PdSr (space group Cmcm, No. 63) / r²SCAN / calculated band gap: 0.00 eV
alpha-sodium metavanadate / HSE06 / calculated band gap: 4.87 eV; vs experiment: band gap 3.1 eV (powder, 295 K, diffuse reflectance)
Sn<sub>2</sub>Zr<sub>2</sub>S<sub>7</sub> (space group R-3m, No. 166) / HSE06 / calculated band gap: 0.00 eV
NiNa<sub>2</sub>H<sub>6</sub> (space group Fm-3m, No. 225) / HSE06 / calculated band gap: 4.12 eV
Ga<sub>4</sub>Cu<sub>6</sub>S<sub>9</sub> (space group Cm, No. 8) / r²SCAN / calculated band gap: 0.00 eV
Hg2CdF6 (space group I4/mmm) / HSE06 / calculated band gap: 3.43 eV
ordered Ca<sub>2</sub>SbBr<sub>0.5</sub>Cl<sub>0.5</sub> (space group I-4m2, No. 119) / r²SCAN / calculated band gap: 1.45 eV
LuCu2InO4 (space group P-3m1) / r²SCAN / calculated band gap: 0.96 eV
rock-salt neptunium bismuthide / r²SCAN / calculated band gap: 0.00 eV
titanium dioxide (TiO<sub>2</sub>) (space group I-42d, No. 122) / r2SCAN+rVV10 / calculated band gap: 3.88 eV; vs experiment: TiO2 (anatase, I41/amd): band gap 3.2 eV (bulk value)
BeMoO4 (space group P3121) / DD-r2SCANH with spin-orbit coupling / calculated band gap: 7.38 eV
ordered BeTe<sub>0.25</sub>Se<sub>0.75</sub> (space group R3m, No. 160) / HSE06 / calculated band gap: 2.31 eV